According to r2SCAN with HSE06 band edges, a rhodium-site vacancy in orthorhombic ZrRhNaO4 (Imma) (remark: further charges may be stable) has an emission width at 300 K (electron capture at charge -2) of 0.57 eV.
At the DFT-r2SCAN level, the (010) surface of BaSi6N8 (Imm2) (ending in 2 N over N) shows a filled surface states above valence top of 0.42 eV, an empty surface states below conduction bottom of 0.80 eV and a tensile surface stress averaged over directions of -0.8 N/m.
According to DFT-r2SCAN, the (10-10) surface of InTi4N3 (P63/mmc) (ending in In (out of InTi2N2) over 2 Ti (out of Ti4N2), 2 N (out of InTi2N2), InTi2 (out of InTi2N2), Ti2N2 (out of Ti4N2), Ti2N2 (out of InTi2N2) and InTi2N2) has a tensile surface stress averaged over directions of 3.9 N/m.
According to r2SCAN+rVV10, a (010)-oriented surface of monoclinic InTeS (P21/c) (terminated by a half layer of S, with InTe beneath, from the bulk band edges) has an electron affinity of 4.88 eV.
According to r2SCAN with HSE06 band edges, a fluorine-site vacancy in orthorhombic GaMgF5 (C2221) (8c position, (x, y, z) = (0.2, 0.1, 1.0), growth chemical potentials minimizing the defect's E_form) (remark: further charges may be stable) has a formation energy with Fermi level in mid gap of -0.03 eV.
At the r2SCAN+U level, double perovskite OsNiBa2O6 shows a volume of 13.1 Å³ per atom. Experiment gives OsNiBa2O6 (P-3m1) a volume of 13.36 Å³/atom (diffraction).
According to r2SCAN with HSE06 band edges, a magnesium substitutional on copper in sulvanite-type copper tantalum sulfide (P-43m) (remark: further charges may be stable) has a unpaired electrons (charge +1) of 0.00 and a unpaired electrons (charge 0) of 1.
According to DFT-r2SCAN, a (10-10)-oriented surface of hexagonal Al3NiY10 (P63/mmc) (terminated by 2 Y, with Y beneath) has a work function of 2.84 eV.
At the DFT-r2SCAN level, an arsenic substitutional on silicon in α-quartz silicon dioxide (P3221) shows a metastable transition level above valence band (+1/0) of 3.43 eV and a metastable transition level above valence band (0/-1) of 3.50 eV.
At the DFT-HSE06 level, a (010)-oriented surface of monoclinic Cu2SiSe3 (Cc) (CuSiSe2-terminated, with CuSe beneath, from the bulk band edges) shows an electron affinity of 4.14 eV.
At the r2SCAN with HSE06 band edges level, a sulfur antisite on the gallium site in triclinic GaLu5S9 (P-1) (remark: further charges may be stable) shows a unpaired electrons (charge +3) of 0.00, a unpaired electrons (charge +1) of 0.00, a unpaired electrons (charge 0) of 1 and a unpaired electrons (charge -1) of 0.00.
At the DFT-r2SCAN level, a neutral Nb vacancy in BiNbO4 (P-1) (site 2i at 0.28 0.66 0.68, Nb-rich) shows a defect formation energy of 13.35 eV.
At the DFT-r2SCAN level, a (0001)-oriented surface of hexagonal GaZnLa (P63/mmc) (terminated by a half layer of La, with ZnGa beneath) shows a surface energy of 1.16 J/m².
At the r2SCAN with HSE06 band edges level, Sc on Mg's site in Mg2PN3 (Cmc21) shows a unpaired electrons (charge +1) of 0.00, a unpaired electrons (charge 0) of 1, a unpaired electrons (charge -1) of 0.00 and a unpaired electrons (charge -3) of 0.00.
According to r2SCAN+rVV10, a (31-1)-oriented surface of monoclinic Ti3Pb2O8 (C2/m) (O-terminated, with O and Ti beneath, from the bulk band edges) has an electron affinity of 3.84 eV.
According to r2SCAN+rVV10 with HSE06 band edges, a tin substitutional on indium in tetragonal InAgGeTe4 (I-4) has an emission width at 300 K (hole capture at charge 0) of 0.30 eV.